First-principles data

r2SCAN predicts that CrSi2-type NbGe2 has a resistivity at 300 K of a square wire 8 nm wide in r2SCAN, with any correction for spin-orbit coupling of 58.2 μΩ cm, a Drude lifetime of the electrons at 300 K of 7.18 fs, a phonon-limited resistivity at 77 K by Ziman's formula in r2SCAN, with any correction for spin-orbit coupling of 7.36 μΩ cm, a plasma energy in r2SCAN of 3.45 eV, a rise of the phonon-limited resistivity with temperature at 300 K in r2SCAN, with any correction for spin-orbit coupling of 0.372 % per K and a ratio of the highest to the lowest resistivity by direction in r2SCAN, with any correction for spin-orbit coupling of 1.37.
Meep, on r2SCAN gives Ni3Bi2Se2 (C2/m) a contrast of the mask's dense lines of 94.5 % and a mask's difference in best focus between two pitches of 12.1 nm.
r2SCAN+U gives the (0001) surface of BaAg2MnV2O8 (P-3) (remark: may be polar) a surface energy of 1.5 J/m2.
r2SCAN, for the best-conducting or the mean polarisation predicts that ordered Zr0.5Ti0.5Zn (P4/mmm) (remark: above a zero of ε1 at 0.19 eV that is too damped to count) has an energy of the lowest plasmon for the best-conducting or the mean polarisation of 15.21 eV.
HSE06 gives ThOS (P4/nmm) a calculated band gap of 2.0 eV. As measured, it has a band gap of 2.22 eV (single crystal, single-crystal optical absorption).
r2SCAN gives the yttrium gold germanide Y4Au3Ge (Pmm2) a bulk modulus of 88 GPa.
r2SCAN+U gives Ni5ZrO4(BO3)2 (Pmc2_1) (remark: the magnetic order is undecided) a largest atomic moment of 1.67 μB, a magnetisation of 0.13 T and a lead of parallel spins over the best other order of -18 meV per magnetic atom.
PBEsol with the coupling to phonons predicts that intermetallic BaSn3 (P6_3/mmc) has a Sommerfeld coefficient γ of 6.40 mJ/(mol K²).
r2SCAN+rVV10 gives the (211) facet of indium tin sulfide In2SnS (I-42d) a surface energy of 0.6 J/m2.
r2SCAN+rVV10 gives the (100) facet of strontium tungsten nitride SrWN3 (P2_1/c) an ionization energy of 3.5 eV.
optB86b-vdW predicts that intermetallic Ra2Al (C2/m) has a net moment of 0.0 μB/atom.
r2SCAN gives the (11-20) surface of Sc3Rh4Zn (R-3m) a work function of 4.1 eV.
r2SCAN predicts that ordered Mg0.5Zn0.5SiAs2 (I-4) has an energy of formation of -0.3 eV/atom.
r2SCAN+U predicts that Ba3Ru2O9 (C2/c) has a largest atomic moment of 0.94 μB, a magnetisation of 0.00 T and a lead of parallel spins over the best other order of -1 meV per magnetic atom.
r2SCAN+rVV10 gives ordered CuGaTe0.5Se1.5 (C2) a lattice thermal conductivity along a at 300 K by the Boltzmann equation in r2SCAN of 8.07 W/(m K), a lattice thermal conductivity along b at 300 K by the Boltzmann equation in r2SCAN of 7.06 W/(m K), a lattice thermal conductivity along c at 300 K by the Boltzmann equation in r2SCAN of 8.00 W/(m K), a free path beyond which half of the heat is carried at 300 K by the Boltzmann equation in r2SCAN of 178.8 nm, a mean lattice thermal conductivity with one isotope of each element at 300 K by the Boltzmann equation in r2SCAN of 7.82 W/(m K) and a share of the heat-carrying phonons' scattering that is by four-phonon collisions at 300 K by the Boltzmann equation in r2SCAN of 14.0 %.
r2SCAN+rVV10 gives K5CuI4 (I4/mmm) a volume of 42 Å³/atom.
r2SCAN predicts that the magnesium scandium chromium sulfide Mg2Sc3CrS8 (R-3m) has a net moment of 0.0 μB/atom.
revTPSS predicts that Mg2Pd (Fd-3m) has a density of 4.76 g/cm³ and a states at Fermi level of 0.41 per eV per atom.
r2SCAN predicts that the (110) facet of intermetallic ThCo2Ni3 (Cmmm) has a surface energy of 2.0 J/m2.
HSE06 gives SrMgCl4 (I41/a) a calculated least direct gap of 6.64 eV.
r2SCAN gives MgZr3N (Pm-3m) an energy of formation of -0.8 eV/atom.
r2SCAN gives the calcium palladium silicide CaPdSi (P2_1/c) a calculated band gap of 0.0 eV.
r2SCAN, harmonic predicts that TaNi2 (I4/mmm) has a lowest optical phonon at Γ (negative if imaginary) by r2SCAN of 175 cm⁻¹, a highest phonon at Γ without the LO shift by r2SCAN of 258 cm⁻¹, a lowest phonon among the waves that double the cell (negative if imaginary) by r2SCAN of -10 cm⁻¹, a most imaginary phonon (negative, or 0 if there is none) by r2SCAN of -10 cm⁻¹ and a top of the phonon spectrum by r2SCAN of 270 cm⁻¹.
evGW0 predicts that the rubidium tin arsenide Rb2SnAs2 (Ibam) has a calculated band gap of 2.1 eV.
r2SCAN predicts that the thallium iron selenide TlFe2Se2 (Cmcm) has a shear modulus of 19 GPa and a Young's modulus of 51 GPa.
HSE06 gives the yttrium indium nitride YInN2 (Pmma) a lattice thermal conductivity along a at 300 K by the Boltzmann equation in HSE06 of 24.49 W/(m K), a lattice thermal conductivity along b at 300 K by the Boltzmann equation in HSE06 of 15.40 W/(m K), a lattice thermal conductivity along c at 300 K by the Boltzmann equation in HSE06 of 11.88 W/(m K), a free path beyond which half of the heat is carried at 300 K by the Boltzmann equation in HSE06 of 104.0 nm, a mean lattice thermal conductivity with one isotope of each element at 300 K by the Boltzmann equation in HSE06 of 17.28 W/(m K) and a share of the heat-carrying phonons' scattering that is by four-phonon collisions at 300 K by the Boltzmann equation in HSE06 of 10.0 %.
r2SCAN+U predicts that CaV4O10 (P-1) has a volume of 13 Å³/atom.
r2SCAN+rVV10 gives Mo3Te3Br (R-3) a net moment of 0.0 μB/atom.
r2SCAN gives Nb4SiTe4 (Pbam) a calculated band gap of 0.0 eV.
the bands' velocities (r2SCAN, with PBEsol's spin-orbit correction) gives Hf3NbC4 (R-3m) a plasma energy in r2SCAN of 4.30 eV.
strained cells' stresses (r2SCAN+rVV10) gives MgSnAsP (I2_12_12_1) a longitudinal modulus, as AMSET was given it of 95 GPa.
r2SCAN+rVV10 predicts that the lanthanum niobium vanadium oxide La8Nb7VO32 (P2) has a density of 5.84 g/cm³, an energy above competing phases of 4 meV/atom and a cohesive energy of 7.14 eV/atom.